Calculated properties

Crystal; Symmetry; Case; Method; Formation energy [eV/atom]; lab value
LaPdAsO; P4/nmm; -; DFT-PBE; -1.9; -
intermetallic Y₂Co₁₅Cu₂; C2/m, #12; -; DFT-r2SCAN; -0.1; -
rubidium lithium molybdate; R3c, #161; -; DFT-r2SCAN; -2.3; -
Mg₃Se₂Te; P3m1, #156; -; HSEsol; -1.3; -
HSSc; P4/nmm, #129; -; HSEsol; -1.5; -
lanthanum iron silicide La₂Fe₁₃Si₄; R3m, #160; -; DFT-PBE; -0.2; -
CeMoB4; Cmmm; -; DFT-r2SCAN; -0.6; -
iron(II) oxide; P2₁/c, #14; -; r2SCAN+U; -1.4; FeO (wüstite, Fm-3m): formation enthalpy -272 kJ/mol (298.15 K, actual composition about Fe0.95O)
Co2NiAl4; P4/mmm; -; DFT-r2SCAN; -0.5; -
lutetium oxychloride; Pmmn, #59; -; r2SCAN+rVV10; -3.4; LuOCl (R-3m): formation enthalpy -987.3 kJ/mol (solution calorimetry in 1.000 N HCl)
intermetallic MgHg₂; Pnma, #62; -; DFT-r2SCAN; -0.1; MgHg2 (I4/mmm): formation enthalpy -60.5 kJ/mol, or -0.209 eV/atom (298 K, Knudsen effusion mass spectrometry)
barium palladium selenide BaPdSe₂; I4̄2d, #122; -; DFT-PBE; -1.1; -
Na₂O₆TeV; P2₁/c, #14; -; DFT-r2SCAN; -1.9; -
DyRhIn5; P4/mmm; -; DFT-r2SCAN; -0.5; -
thallium lutetium zirconium sulfide TlLuZr₃S₈; R3̄m, #166; -; r2SCAN+rVV10; -1.7; -
marcasite-type manganese diantimonide; Pnnm, #58; -; DFT-r2SCAN; -0.1; -
cadmium tin antimonide CdSnSb₂; Pmc2₁, #26; -; r2SCAN+rVV10; 0.0; -
scandium platinum boride ScPt₂B; P6₂22, #180; -; DFT-PBE; -0.9; -
barium ytterbium iodide Ba₂YbI₆; P6̄2m, #189; -; r2SCAN+rVV10; -1.9; -
intermetallic Au₂MnGa; P4/mmm, #123; -; DFT-r2SCAN; -0.2; -
sodium rhodium germanide NaRh₆Ge₄; P6̄m2, #187; -; DFT-PBEsol; -0.5; -
iridium hafnium silicide Ir₂HfSi; Fm3̄m, #225; no spin; DFT-r2SCAN; -0.5; -
cesium rhenium chloride CsReCl₄; P4/mmm, #123; -; r2SCAN+rVV10; -1.4; -
MgMn2Ni6; Fmmm; -; r2SCAN+rVV10; -0.1; -